Hf2N2S in P-3m1, at 9 GPa by DFT (PBEsol) => ΔV/V0 -4.435 %
perovskite F3KZn in Pm-3m by DFT (PBEsol) => enthalpy of formation -2.56 eV atom⁻¹
Au2K in P6/mmm by r2SCAN meta-GGA => computed bandgap 0.00 eV
Heusler LiPd2Ge in Fm-3m, -3% uniaxial strain along [001], other dimensions held by DFT (PBEsol) => ρλ perpendicular to the c-axis 7.482 10⁻¹⁶ Ω m², ρλ figure of merit for c-axis transport 8.193 10⁻¹⁶ Ω m², strain energy per atom 5.058 meV/atom, axial stress under uniaxial loading (tensile positive) -4.487 GPa
TiSiRu2 in P4/mmm by DFT (PBE) => mean atomic volume 13.5 Å3/atom
rock-salt HfN, +2% strain applied along the [001] axis by SevenNet-l3i5 (machine-learned potential) (remark: without LO-TO splitting) => highest-frequency Γ mode without LO–TO splitting 444 cm⁻¹
AuCu3-type MgPd3 by EAM (force field) => mean atomic volume 16.0 Å3/atom
ZnHg3Te4 in P-43m by PET-OMAD-S (machine-learned potential) => bulk modulus B0 43 GPa
AlB2-type B2Ti in P6/mmm by DFT (PBE) => elastic constant C33 451.4 GPa, elastic constant C44 257.9 GPa, Poisson's ratio from the Hill-averaged bulk and shear moduli 0.123, longitudinal sound velocity vl (polycrystalline) 11.52 km s⁻¹, transverse wave speed cT in a polycrystalline solid 7.553 km s⁻¹, Debye temperature ΘD from the average sound velocity 1204 K [lab value: C33 = 462 GPa (hexagonal), C44 = 250 GPa (hexagonal, single crystal, 298 K), Poisson's ratio = 0.11 (ceramic, hot pressed), longitudinal speed of sound = 10850 m/s (ceramic, ultrasonic), transverse speed of sound = 7431 m/s, or 7.431 km/s (ceramic), Debye temperature = 842 K]
AuGeLu in P63mc, under an applied pressure of 12 GPa by revPBE => electronic DOS in a window of about ±0.2 eV centered on the Fermi energy 0.147 states/eV per atom
fluorite CdF2 in Fm-3m, (001) plane strained biaxially by +2.4%, remaining dimensions unchanged by PET-OMAD-S (machine-learned potential) => strain energy per atom 11.15 meV/atom, direction-averaged in-plane stress σip (positive for tension) 5.431 GPa
CaHg in R-3m by PET-OMAD-S (machine-learned potential) => longitudinal sound velocity vl (polycrystalline) 2.968 km s⁻¹, transverse wave speed cT in a polycrystalline solid 1.687 km s⁻¹, Debye temperature ΘD from the average sound velocity 189.2 K
WGeC2 in P-4m2 by WC => electronic DOS in a window of about ±0.2 eV centered on the Fermi energy 0.484 states/eV per atom, Fermi velocity averaged over the Fermi surface 5.479 10⁵ m/s
2H-S2Sn in P-3m1, (0001) plane strained biaxially by +2%, remaining dimensions unchanged by GW (G0W0 from PBE) => computed bandgap 1.80 eV [lab value: S2Sn (P-3m1): band gap = 2.2 eV (n-type)]
AlB3N4 in P-4m2, -1.5% (100) biaxial strain by MACE-MPA-0 (machine-learned potential) => strain energy per atom 7.192 meV/atom, direction-averaged in-plane stress σip (positive for tension) -11.24 GPa
alpha-Al by PET-OMat-S (machine-learned potential) => mean atomic volume 16.4 Å3/atom [lab value: volume = 16.60 Å³/atom (diffraction)]